Calculated properties

Hf3Co3Ni3In2Ga [Imm2] by DFT-r2SCAN → atomic volume 15 A^3/atom
MgHg2S3 [Cmc21, orthorhombic] by BLYP → atomic volume 27 A^3/atom
TiPtCuIn [F-43m, cubic] by DFT-HSE06 → atomic volume 16 A^3/atom
TiNb [Imma, orthorhombic] by DFT-r2SCAN → atomic volume 18 A^3/atom
GeSb2Se4 [R-3m, rhombohedral], uniaxial strain ε = -1.5% along [0001] by r²SCAN+rVV10 → atomic volume 25 A^3/atom
VSiW [I4mm] by r²SCAN+rVV10 → atomic volume 14 A^3/atom
TiNbMoCu [F-43m], +0.5% biaxial strain in the (001) plane by HSEsol → atomic volume 15 A^3/atom
D019 Ti3Sn [P63/mmc] by DFT (LDA) → atomic volume 17 A^3/atom
Zr2Co2Au [Immm, orthorhombic] by DFT-r2SCAN → atomic volume 16 A^3/atom
Ge8S3SeTe4 [R-3m, rhombohedral] by DFT-r2SCAN → atomic volume 23 A^3/atom
CsK3AuCl3 [Pm-3m, cubic], ε_biax = -1.5% in the (111) plane by SCAN+rVV10 → atomic volume 35 A^3/atom
ZrSiO4 (zirconium(IV) silicate) [P63mc, hexagonal] by PBEsol+U → atomic volume 23 A^3/atom [experiment: ZrSiO4 (I41/amd): volume = 10.94 Å³/atom (diffraction)]
CuCd2GaTe4 [I-42m, tetragonal] by PET-OMat-S (machine-learned potential) → atomic volume 32 A^3/atom
K4Li4TeSe3 [Pm] by optPBE-vdW → atomic volume 26 A^3/atom
Cu4SnPbS6 [Cm, monoclinic] by DFT (LDA) → atomic volume 19 A^3/atom
ordered Ba0.25Sr0.75O2 [Imm2, orthorhombic] by DFT-PBEsol → atomic volume 18 A^3/atom